DFT results

Within r2SCAN+D3(BJ), monoclinic VLiF6 (space group C2/m) (+2.4% strain along the [001] axis, no transverse cell relaxation) is found to have a strain energy per atom of 0.828 meV per atom and a σ (uniaxial, tension positive) of 0.880 GPa.

Within HSE06, tetragonal Ga4NAs2Sb (space group I-42m) is found to have a formation energy from the elements of -0.28 eV per atom.

Within evGW0@r2SCAN, tetragonal Cd2GeSiN4 (space group I-4) (in the unit cell of Zn2GeSiN4) is found to have a calculated electronic band gap of 3.44 eV.

rhombohedral Hf3S (space group R-3c) was studied in HSE06 (remark: without LO-TO splitting), where its highest optical phonon frequency at Γ equals 431 cm^-1.

Within r2SCANh, Ga3Al2As4Sb (space group R3m) is found to have a volume per atom of 23.8 Å^3/atom.

monoclinic iodine monochloride (space group Cm) was studied in PET-OMat-S+D3(BJ) (machine-learned potential), where its volume per atom equals 36.7 Å^3/atom. As measured, ICl (P21/c) has a volume of 35.72 Å³/atom (diffraction).

Within PET-OMAD-S (machine-learned potential), Al3GaO6 (space group Cm) is found to have a G_VRH of 95.41 GPa, a Hill-averaged Young's modulus of 243.1 GPa, a maximum zone-centre vibrational frequency of the computational cell of 793.4 cm^-1, an enthalpy of mixing ΔH_mix from the C2/m end members Ga2O3 and Al2O3 of 15.75 meV per atom, a Poisson's ratio (Voigt–Reuss–Hill average) of 0.274 and a longitudinal sound velocity v_l (polycrystalline) of 8.548 km/s.

Within rSCAN, rhombohedral CaSrBr2 (space group R-3m) is found to have a N(E) within ~0.2 eV of E_F of 0.562 states/eV per atom and a mean Fermi speed of 3.186 10⁵ m/s.

hexagonal GaZnAu (space group P-62m) was studied in PET-OMat-S (machine-learned potential), where its bulk modulus B equals 67 GPa.

rhombohedral lanthanum fluorosulfide (space group R-3m) was studied in r2SCAN, where its volume per atom equals 23.3 Å^3/atom. As measured, LaSF (P4/nmm) has a volume of 18.96 Å³/atom (diffraction).

Within r2SCAN+SOC, hexagonal Ir2B (space group P63/mmc) is found to have a N(E) within ~0.2 eV of E_F of 0.629 states/eV per atom.

tetragonal CuMoTi (space group P4/nmm) was studied in r2SCAN, where its volume per atom equals 14.5 Å^3/atom.

Within MACE-MPA-0 (machine-learned potential), trigonal Pd2ZrLaSb2 (space group P-3m1) is found to have a bulk modulus B of 96 GPa.

Within vdW-DF, Hf3NbPd8 (space group Immm) is found to have a N(E) within ~0.4 eV of E_F of 0.511 states/eV per atom.

cubic RhScLiP (space group F-43m) was studied in r2SCAN, where its formation energy from the elements equals -0.94 eV per atom.

Within GAM, monoclinic Ti2WMoSi2Ge6 (space group C2) (remark: doubtful: it relaxed to a cell whose proportions differ from the given one's by over 8%) is found to have a volume per atom of 14.2 Å^3/atom.

rhombohedral Al4Ir2Rh (space group R-3m) (in the unit cell of RhCo2Al4) was studied in r2SCAN, where its average distance from each atom to its closest neighbor equals 2.421 angstrom and its mean distance d_avg of the 11 nearest atoms from the Ir site equals 2.573 angstrom.

Within PBEsol, tetragonal Al4AgSi (space group I41/amd) is found to have a formation energy from the elements of 0.03 eV per atom.

tetragonal Cu4RbS3 (space group P4/mmm) (in the unit cell of KCu4S3) was studied in PBEsol, where its electrical resistivity at 300 K equals 57.1 micro-ohm cm.

MgRh5 (space group R32) (at 6 GPa) was studied in PBEsol (remark: without LO-TO splitting), where its highest optical phonon frequency at Γ equals 350 cm^-1.

Within r2SCAN, hexagonal AlRuY (space group P-6m2) (in the unit cell of YRuGa) is found to have an average distance from each atom to its closest neighbor of 2.694 angstrom and a mean distance d_avg of the 3 nearest atoms from the Al site of 2.500 angstrom.

Within HSE06, LaZnPO (space group R-3m) (-4.5% uniaxial strain along [11-20]) is found to have a calculated smallest valence-to-conduction band gap at the same k-point of 1.885 eV, a strain energy per atom of 18.54 meV per atom and a σ (uniaxial, tension positive) of -7.155 GPa. Measurements on unstrained LaZnPO (P4/nmm) find a band gap of 1.5 eV (approximate).

ScCu4In (space group F-43m) was studied in PET-OMAD-S (machine-learned potential), where its G_VRH equals 60.27 GPa, its Hill-averaged Young's modulus equals 154.9 GPa, its c11 equals 181.9 GPa, its c12 equals 88.99 GPa, its c44 equals 71.70 GPa and its Poisson's ratio (Voigt–Reuss–Hill average) equals 0.285.

tetragonal PtCaCN (space group P4/nmm) (in the unit cell of CaNiCN) was studied in SCAN, where its N(E) within ~0.2 eV of E_F equals 0.152 states/eV per atom.

Within HSE06+D3(BJ), trigonal PtSnZrS6 (space group P3m1) is found to have a volume per atom of 20.0 Å^3/atom.

Within PET-OMAD-S (machine-learned potential), Pd2SO (space group Fmmm) is found to have a bulk modulus B of 123 GPa.

MnP-type PdGe (space group Pnma) was studied in HSE12s, where its N(E) within ~0.4 eV of E_F equals 0.261 states/eV per atom and its maximum zone-centre vibrational frequency of the computational cell equals 241.4 cm^-1.

tetragonal Zr4GeSi (space group I422) (-4.5% biaxial strain parallel to (100)) was studied in PBEsol, where its volume per atom equals 18.0 Å^3/atom.

Within HSE06, BaCaZn2Ga2 (space group P-3m1) is found to have a N(E) within ~0.2 eV of E_F of 0.341 states/eV per atom, a G_VRH of 31.52 GPa, a Hill-averaged Young's modulus of 75.55 GPa, a c11 of 105.1 GPa, a c12 of 18.79 GPa and a c13 of 17.39 GPa.

monoclinic SnNa2BaS2Se2 (space group C2) was studied in r2SCAN, where its volume per atom equals 28.4 Å^3/atom.

Within r2SCAN+SOC, orthorhombic Au4Sc2HgAgSi4 (space group Imm2) is found to have a formation energy from the elements of -0.36 eV per atom.

monoclinic HgZn5O6 (space group C2/m) was studied in N12-SX, where its calculated smallest valence-to-conduction band gap at the same k-point equals 1.174 eV.